First-principles data

According to DFT-r2SCAN, the lanthanum molybdenum oxide La6MoO12 (space group R-3) (biaxially strained by +1.5% in the (10-10) plane) (remark: without LO-TO splitting) has a highest phonon wavenumber at q = 0 (without LO–TO splitting) of 709 cm^-1. According to DFT-r2SCAN, intermetallic ZrPd2Sn (space group Fm-3m) has a cell volume per atom of 17.9 Å³/atom. According to r²SCAN+D4, Sb (space group C2/m) has a cell volume per atom of 30.9 Å³/atom. In the lab, Sb (R-3m) shows a volume of 29.99 Å³/atom (78 K, diffraction). According to MS-PBEl, intermetallic Ti2NbAl2 (space group Amm2) (at the lattice parameters of Ti2VAl2) has a calculated band gap of 0.00 eV. At the DFT-PBEsol level, the strontium lead titanium oxide SrPbTi2O6 (space group Pmm2) shows a cell volume per atom of 12.1 Å³/atom. At the DFT-r2SCAN level, hcp copper shows a ρ_ab (phonon-limited, 300 K) of 2.287 micro-ohm cm, a phonon-induced electrical resistivity in the c direction at 300 K of 2.036 micro-ohm cm, an electron-phonon coupling strength λ of 0.163 and an electronic mean free path ℓ at 300 K of 32.52 nm. In experiments on Cu (Fm-3m), the resistivity is 1.72 μΩ cm (bulk) and the electron–phonon coupling constant is 0.13 (average over Fermi surface). In experiments on Cu (fcc, Fm-3m), the resistivity is 1.7 μΩ cm (293 K). According to HLE17, Sr6Bi3IBr2 (space group C2/m) has a calculated smallest direct gap of 1.594 eV. At the DFT-r2SCAN level, Nb2TaMo (space group Pmmm) shows a density of states within about 0.2 eV of the Fermi energy of 1.090 states/eV per atom, an average Fermi velocity of 5.645 10⁵ m/s, a VRH shear modulus G of 43.64 GPa, a VRH-averaged elastic modulus E of 122.2 GPa, a Poisson's ratio (Voigt–Reuss–Hill average) of 0.400 and a v_L (polycrystal) of 4.867 km s⁻¹.